DFT results

Crystal	Space group	System	Theory	Average volume per atom [Å^3/atom]	experiment
Sn3TiS2Se6	No. 156	at 3 GPa	PET-MAD-S 1.6+D3(BJ) (machine-learned potential)	23	-
CuGaOTe	P3m1	at 1.5 GPa	MACE-MPA-0 (machine-learned potential)	19	-
Zr2N2S	P63/mmc	-	PET-MAD-S 1.6 (machine-learned potential)	15	volume = 14.47 Å³/atom (diffraction)
face-centered cubic Ni	-	-	PBE	11	volume = 10.94 Å³/atom (293 K, diffraction)
TaWN2	Imm2	-	MACE-MPA-0 (machine-learned potential)	10	-
Ti3ZrO8	No. 115	-3% uniaxial strain along [001]	PET-MAD-S 1.6 (machine-learned potential)	12	-
VNbSi2	No. 47	-	PET-MAD-S 1.6 (machine-learned potential)	14	-
Ti2ZrBa3O9	No. 65	+3% uniaxial strain along [100]	rigid-ion Morse (force field)	14	-